{"compound": "molybdomenite (O3PbSe)", "system": "+1% axial strain in the [100] direction", "lab value": "O3PbSe (P21/m): a = 4.544, b = 5.514, c = 6.634 Å (single crystal, single-crystal X-ray diffraction, on the paper's own axes); unstrained O3PbSe (monoclinic, P21/m): density = 7 g/cm³ (298 K)", "method": "rev-vdW-DF2", "cell parameter a [Å]": 4.568, "lattice constant b [Å]": 5.543, "lattice constant c [Å]": 6.599, "density ρ [g/cm³]": 6.938, "⟨dNN⟩ [Å]": 1.892, "shortest Se nearest-neighbour distance [Å]": 1.721}
{"compound": "SnGe5C2", "space_group": "P3m1", "method": "GFN1-xTB (tight binding)", "density of states within about 0.2 eV of the Fermi energy [states/eV per atom]": 0.224}
{"compound": "hexagonal close-packed Zn", "lab value": "volume = 15.21 Å³/atom (diffraction)", "method": "PBE", "average volume per atom [Å³ per atom]": 15.3}
{"compound": "Ce3Ga", "space_group": "Pm-3m", "method": "PET-OMat-S (machine-learned potential)", "average volume per atom [Å³ per atom]": 25.2}
{"compound": "Al3GaInN5", "space_group": "R3m", "method": "SevenNet-l3i5 (machine-learned potential)", "GH [GPa]": 108.4, "Young's modulus (Voigt–Reuss–Hill average) [GPa]": 282.6, "second-order elastic constant C11 [GPa]": 420.5, "second-order elastic constant C12 [GPa]": 164.2, "second-order elastic constant C13 [GPa]": 116.1, "second-order elastic constant C33 [GPa]": 526.7}
{"compound": "Cd3SeTe2", "space_group": "C222", "system": "biaxial ε∥ = -1.5%, (100) plane", "method": "PBE", "density of states within about 0.2 eV of the Fermi energy [states/eV per atom]": 0.008, "strain energy per atom [meV atom⁻¹]": 2.957, "average in-plane normal stress (+ tensile, − compressive) [GPa]": -0.990}
{"compound": "BaFe2O6Ti", "space_group": "R-3c", "method": "r2SCAN", "highest spin magnetic moment among all atomic sites [μ_B]": 4.050}
{"compound": "Mo3ReSe8", "space_group": "Imm2", "method": "GFN1-xTB (tight binding)", "remark": "doubtful: it relaxed to a cell whose proportions differ from the given one's by over 8%", "average volume per atom [Å³ per atom]": 19.8}
{"compound": "F2SiSnTe2", "space_group": "Pmn21", "method": "PBE+D2", "calculated Eg^dir [eV]": 0.649}
{"compound": "corundum-type In2O3", "space_group": "R-3c", "system": "biaxial ε∥ = +2%, (0001) plane", "method": "PBEsol", "remark": "doubtful", "strain energy per atom [meV atom⁻¹]": 9.472}
{"compound": "ordered Zn0.25Hg0.75S", "space_group": "Cm", "method": "PBEsol", "enthalpy of formation [eV atom⁻¹]": -0.35}
{"compound": "Cd4CuGaO6", "space_group": "P2/m", "system": "under an applied pressure of 6 GPa", "method": "PBEsol", "average volume per atom [Å³ per atom]": 11.5}